Task: estimate the LDA result for Hg substituting for Al in ZrAgAl (space group P63/mmc) (on 1 of 12 sublattice sites).
Answer: density of states within about 0.4 eV of the Fermi level 0.728 states/eV per atom

Task: estimate the BEEF-vdW result for the (001) surface of Pd2Au2AgCu2 (space group C2/m) (17.7 Å film).
Answer: calculated band gap 0.00 eV

Q: What does EV93 give for Pd3ZnIn2 (space group P4/mmm)?
A: The density of states within about 0.2 eV of the Fermi level is 0.349 states/eV per atom.

Q: What does SCAN+rVV10 give for the (110) facet of disilicon carbide (Si2C) (space group P2/m) (d_slab = 7.7 Å)?
A: The density of states within about 0.2 eV of the Fermi level is 0.188 states/eV per atom.

Task: estimate the HSE06 result for a neutral vacant Pt site in Rh3Pt (space group P63/mmc) (supercell of 24 atoms, under platinum-rich conditions) (remark: doubtful: it includes the strain energy of another functional's geometry).
Answer: formation energy 1.19 eV

Q: What does HSE06+D3 give for SrBi2O4 (space group C2/m)?
A: The volume is 18.9 Å³ per atom.

In experiments on Tl2Te (C2/c), the volume is 32.68 Å³/atom (293 K, diffraction).
Task: estimate the PET-OMAD-S (machine-learned potential) result for Tl2Te (space group Cmcm).
Answer: volume 34.5 Å³ per atom

Q: What does optB88-vdW give for indium antimonide-I?
A: The calculated gap between filled and empty levels is 0.000 eV.

Q: What does PET-OMAD-S (machine-learned potential) give for La2AuAl6Ge4 (space group R-3m)?
A: The lowest optical phonon at the zone centre (negative if imaginary) is 42.44 cm⁻¹.

Q: What does rev-vdW-DF2 give for W2SnTe2S2Se2 (space group P1)?
A: The density of states within about 0.4 eV of the Fermi level is 0.336 states/eV per atom and the energy of mixing from W2SnS4Se2 and W2SnTe4Se2 in the Cm structure is 11.38 meV/atom.

Q: What does r2SCAN give for a SrNiGa3(100) slab (space group I4mm) (d_slab = 10.7 Å)?
A: The mean distance to the nearest neighbour is 2.564 Å, the distance between the film's outermost nuclei is 8.834 Å and the shortest distance between two atoms is 2.366 Å.

Q: What does PBEsol give for wurtzite lithium iodide?
A: The highest zone-centre vibration of the computed cell is 312.0 cm⁻¹.

Q: What does MACE-MPA-0 (machine-learned potential) give for neutral S on the P site in Y3PS2 (space group P-3m1) (vs. pure elements, 24 atoms/cell)?
A: The formation energy is -0.59 eV.

Task: estimate the r2SCAN result for ScZrS3 (space group P-6c2).
Answer: density 3.518 g/cm³, mean distance to the nearest neighbour 2.593 Å, lattice constant a 6.354 Å, lattice constant c 6.274 Å and mean distance from S to its 4 nearest neighbours 2.595 Å

Task: estimate the HSE12s result for a BaIn3Bi2(110) slab (space group C2/m) (d_slab = 10.6 Å).
Answer: calculated band gap 0.00 eV

Task: estimate the HSE06 result for a neutral vacant N site (next to 5 In and 1 Sc) in Sc2In3GaN6 (space group Pm) (24-atom host supercell).
Answer: calculated widest gap near the Fermi level 0.454 eV and calculated gap between filled and empty levels 0.000 eV

In experiments on bulk CuCd2InSe4 (alloy, F-43m), the band gap is 1.05 eV.
Task: estimate the HSE06 result for a CuCd2InSe4(010) slab (space group Cm) (d_slab = 6.3 Å).
Answer: calculated smallest direct gap 1.450 eV

Q: What does BEEF-vdW give for In2BiS (space group Fddd)?
A: The density of states within about 0.4 eV of the Fermi level is 0.322 states/eV per atom.

Task: estimate the LDA result for MgSc3Ni2 (space group P4/mmm).
Answer: density of states within about 0.2 eV of the Fermi level 0.758 states/eV per atom

Q: What does HISS give for a L12 YbIn3(111) slab (d_slab = 10.5 Å)?
A: The calculated band gap is 0.00 eV.

Q: What does PBEsol give for Hf6PtTe2 (space group P-62m) (remark: without LO-TO splitting)?
A: The highest zone-center phonon is 185 cm⁻¹.

Q: What does PET-OMat-S (machine-learned potential) give for Ti2CdAu (space group P21/m)?
A: The volume is 18.0 Å³ per atom.

Task: estimate the r2SCAN+rVV10 result for neutral In on the Zn site in Rh4NiZnIn2 (space group P4/mmm) (32-atom host supercell).
Answer: density of states within about 0.4 eV of the Fermi level 0.452 states/eV per atom, spin polarisation near the Fermi level -34.76 %, net spin moment of the cell 7.702 μB and largest spin moment on one atom 1.131 μB

Q: What does PBEsol give for Zr2PdAl2 (space group P4/mbm) (remark: doubtful: the cell is unstable against strain in DFT)?
A: The elastic constant C11 is 14.19 GPa, the elastic constant C12 is 288.9 GPa, the elastic constant C13 is 90.01 GPa, the elastic constant C33 is 186.1 GPa and the elastic constant C44 is 97.49 GPa.